With BEEF-vdW, we obtain for Nb9FeRu2 (space group C2/m) an electronic density of states near the Fermi level (within about 0.4 eV) of 0.769 states/eV per atom and an energy relative to the composition-weighted average of Nb3Ru and Nb3Fe in their P4/mmm forms of 2.860 meV atom⁻¹.
Calculations on alpha-ditantalum carbide (space group P-3m1) with HSE06 yield an electronic density of states near the Fermi level (within about 0.4 eV) of 0.202 states/eV per atom.
With LAK, we obtain for W2V2SSe7 (space group P3m1) (with the lattice vectors of W2Mo2SSe7) an electronic density of states near the Fermi level (within about 0.4 eV) of 0.193 states/eV per atom, a spin polarisation near the Fermi level of -24.14 % and a largest atomic spin magnetic moment of 1.104 μ_B.
Calculations on half-Heusler DyPtBi with PBEsol+U+SOC yield an electronic density of states near the Fermi level (within about 0.4 eV) of 0.104 states/eV per atom, a largest atomic spin magnetic moment of 4.890 μ_B and a magnitude of the largest atomic orbital magnetic moment of 2.258 μ_B.
With PBEsol, we obtain for NiS (space group Fm-3m) an electronic density of states near the Fermi level (within about 0.4 eV) of 0.689 states/eV per atom and a maximum zone-centre phonon frequency ω_max of the modelled cell of 300.1 cm-1.
Calculations on iron monosulfide (space group P63/mmc) with optPBE-vdW yield an electronic density of states near the Fermi level (within about 0.4 eV) of 1.183 states/eV per atom.
With LDA+SOC, we obtain for FrCdI2Cl (space group P4/mmm) an electronic density of states near the Fermi level (within about 0.4 eV) of 0.262 states/eV per atom, a GH of 13.93 GPa, an E_VRH of 36.42 GPa, a maximum zone-centre phonon frequency ω_max of the modelled cell of 220.9 cm-1, a Poisson's ratio from the Hill-averaged bulk and shear moduli of 0.307 and an isotropic aggregate VP of 2.906 km/s.
Calculations on V3MoS5Se3 (space group P3m1) (with the lattice vectors of W3MoS5Se3) with HSE06+D3(BJ) yield an electronic density of states near the Fermi level (within about 0.4 eV) of 0.070 states/eV per atom, a spin polarisation near the Fermi level of -49.07 % and a largest atomic spin magnetic moment of 1.052 μ_B.
Calculations on La2NiZnB (space group P4/mmm) with HSE06 yield an electronic density of states near the Fermi level (within about 0.4 eV) of 0.623 states/eV per atom and a maximum zone-centre phonon frequency ω_max of the modelled cell of 698.0 cm-1.
Calculations on B2 ruthenium monoaluminide (space group Pm-3m) with r2SCAN yield an electronic density of states near the Fermi level (within about 0.4 eV) of 0.745 states/eV per atom, a GH of 116.9 GPa, an E_VRH of 298.5 GPa, a stiffness matrix element C11 of 347.5 GPa, a stiffness matrix element C12 of 160.8 GPa and a stiffness matrix element C44 of 135.8 GPa. Experiment gives it a shear modulus of 106 GPa (polycrystal, experimental column of Table 8) and a Young's modulus of 267 GPa.
With r²SCAN+SOC, we obtain for Ta6C5 (space group C2/m) ((001) in-plane biaxial strain of +2%, no out-of-plane cell relaxation) an electronic density of states near the Fermi level (within about 0.4 eV) of 0.326 states/eV per atom, a strain energy Es of 18.76 meV atom⁻¹ and an average in-plane stress (tensile positive) of 12.01 GPa.
Calculations on Co3InN (space group Pm-3m) with AM05 yield an electronic density of states near the Fermi level (within about 0.4 eV) of 0.857 states/eV per atom, a spin polarisation near the Fermi level of -35.01 % and a largest atomic spin magnetic moment of 0.839 μ_B.
Calculations on W2MnCo3Ga2 (space group I4mm) with PBEsol yield an electronic density of states near the Fermi level (within about 0.4 eV) of 0.731 states/eV per atom, a spin polarisation near the Fermi level of -16.69 %, a GH of 105.4 GPa, an E_VRH of 275.1 GPa, a maximum zone-centre phonon frequency ω_max of the modelled cell of 289.3 cm-1 and a largest atomic spin magnetic moment of 1.409 μ_B.
Calculations on Co3NiTe8 (space group R-3) with vdW-DF-cx yield an electronic density of states near the Fermi level (within about 0.4 eV) of 0.698 states/eV per atom.
Calculations on TaNbPt2S6Se2 (space group Cm) with LDA yield an electronic density of states near the Fermi level (within about 0.4 eV) of 0.428 states/eV per atom.
With HISS, we obtain for CoPtNi2 (space group F222) (remark: doubtful: the cell isn't fully relaxed) an electronic density of states near the Fermi level (within about 0.4 eV) of 0.265 states/eV per atom, a spin polarisation near the Fermi level of -28.70 % and a largest atomic spin magnetic moment of 2.331 μ_B.